Q: What does r2SCAN give for Ni4Al3Si (space group Im-3m)?
A: The ρ is 6.24 g/cm3, the energy above the lowest-energy combination of other phases is 18 meV per atom, the E_coh is 4.87 eV atom⁻¹ and the DOS(E_F) is 0.32 per eV per atom.

Q: What does r2SCAN give for a (001) slab of NaHf3N4 (space group C2/m)?
A: The E_surf is 1.59 J/m^2.

Task: estimate the r2SCAN+rVV10 result for Y2Se2S (space group Immm).
Answer: ΔE_f -2.24 eV atom⁻¹

Task: estimate the r2SCAN+rVV10 result for TlSrCl3 (space group Pnma).
Answer: magnetization M 0.00 μB/atom

Task: estimate the r2SCAN result for Sr2MnO4 (space group I4/mmm).
Answer: magnetization M 0.00 μB/atom

Q: What does the study of a molecule's splitting in DFT (r2SCAN, on a path from the gas that only a learned potential relaxed) give for the (010) surface of Zr4N (space group Cmce) (remark: on (010))?
A: The E_a(H2(g) dissociative adsorption, r2SCAN) is 0 eV.

Task: estimate the r2SCAN+rVV10 result for La2SnO (space group Cmcm).
Answer: magnetization M 0.00 μB/atom

Task: estimate the r2SCAN result for PbGe7O16 (space group Immm).
Answer: bulk elastic modulus 228 GPa

Q: What does r2SCAN+rVV10 give for a (11-22) slab of Ti5CuSb3 (space group P63/mcm)?
A: The workfunction is 4.03 eV.

Task: estimate the RPBE result for the (111) surface of ZrTa3N6 (space group Ia-3) (slab: large).
Answer: hydrogen adsorption energy calculated with the RPBE functional -0.307 eV

Task: estimate the r2SCAN result for UNi2Si3 (space group I4/mmm).
Answer: theoretical bandgap energy 0.00 eV

Task: estimate the r2SCAN result for PtSbTe (space group P213).
Answer: ΔE_f -0.43 eV atom⁻¹

Q: What does a search for surface states (r2SCAN) give for CuTaO3 (space group R-3c) (face: (1 0 0), atoms: as cut)?
A: The theoretical energy range of the band gap covered by surface states is 0.31 eV, the theoretical in-gap extent of occupied surface states above the bulk VBM is 0.06 eV and the theoretical extent of unoccupied surface states into the band gap is 0.25 eV.

Task: estimate the an optimally tuned hybrid with spin-orbit coupling result for BaTe2O6 (space group Cmcm).
Answer: theoretical bandgap energy 4.06 eV

Q: What does r2SCAN+rVV10 give for yttrium metaborate (YB3O6) (space group C2/c)?
A: The magnetization M is 0.00 μB/atom.

Task: estimate the r2SCAN result for the (210) surface of TiRh2Be (space group Fm-3m).
Answer: workfunction 3.97 eV

Q: What does r2SCAN give for MgAl2GeN4 (space group Pmn21)?
A: The theoretical bandgap energy is 4.08 eV.

Task: estimate the r2SCAN+U+rVV10 result for MnSnI4 (space group C2/m).
Answer: magnetization M 0.00 μB/atom

Task: estimate the r2SCAN result for HfTi7Nb8C16 (space group P-1).
Answer: shear modulus 209 GPa and Young modulus 504 GPa

Q: What does r2SCAN give for the (121) surface of PuCuAl (space group Imma)?
A: The H2O adsorption energy (r2SCAN) is -0.88 eV, the NH3 adsorption energy (r2SCAN) is -0.97 eV and the r2SCAN adsorption energy difference (H2O minus NH3) is 0.091 eV.

Q: What does r2SCAN give for Gd3Pd6Al2 (space group Im-3m)?
A: The ρ is 9.11 g/cm3, the energy above the lowest-energy combination of other phases is 25 meV per atom, the E_coh is 4.87 eV atom⁻¹ and the DOS(E_F) is 0.34 per eV per atom.

Q: What does PBEsol give for anti-NiAs-type niobium nitride?
A: The ΔE_f is -1.31 eV atom⁻¹.
Experiment gives NbN (phase not stated) a formation enthalpy of -56.2 kcal/mol (298 K).

Task: estimate the HSE06 result for Er3Cu3Sb4 (space group I-43d) (remark: 4f levels left out).
Answer: theoretical lowest direct bandgap 0.71 eV

Task: estimate the LDA result for interstitial helium in Hf2InN (space group P63/mmc).
Answer: binding energy of a single interstitial He atom -2.77 eV, relaxation volume of one He interstitial 4.8 Å^3 and net cell magnetic moment change ΔM for one added He atom 0.00 Bohr magnetons

Task: estimate the r2SCAN result for a (11-22) slab of Mo2Fe3Si (space group P63/mmc).
Answer: E_surf 2.79 J/m^2

Q: What does HSE06 give for K2SrSnTe4 (space group P21212)?
A: The theoretical bandgap energy is 1.58 eV.

Task: estimate the r2SCAN+rVV10 result for the (101) surface of Al2TeSe4 (space group I4/m).
Answer: E_surf 0.46 J/m^2

Q: What does PBEsol give for Ca2CrNbO6 (space group P21/c)?
A: The ρ is 4.74 g/cm3 and the energy above the lowest-energy combination of other phases is -29 meV per atom.

Q: What does an optimally tuned hybrid (PBE-based) give for P4O3S6 (space group P21/m)?
A: The excess of the minimum direct energy gap over E_g as predicted by the optimally tuned hybrid is 0.00 eV, the SR exact-exchange weight from optimal tuning is 40.3 % and the spread of the Wannier function used for tuning is 2.06 Å².

Task: estimate the HSE06 result for Cu2ZnSnTeSe3 (space group Cm).
Answer: hole Fermi surface complexity factor (HSE06) 1.1, m_h* in the lightest direction (HSE06) 0.19 m0, HSE06-calculated hole mass m_h along the highest-mass direction 1.49 m0, min[E_VB1(k) − E_VB2(k)] for the top two valence bands near the VBM (HSE06) 0.08 eV, assured valence-band Fermi surface complexity factor N_v*K* from HSE06 1.1 and assured DOS mass m_d* for holes from HSE06 0.42 m0

Task: estimate the r2SCAN+rVV10 result for rock-salt mercury selenide (space group Fm-3m) (spin-paired calculation).
Answer: average volume per atom 23.2 Å³ per atom
In the lab, HgSe (F-43m) shows a volume of 28.07 Å³/atom (diffraction).

Q: What does r2SCANh give for LaBi15O24 (space group P1)?
A: The theoretical bandgap energy is 3.45 eV.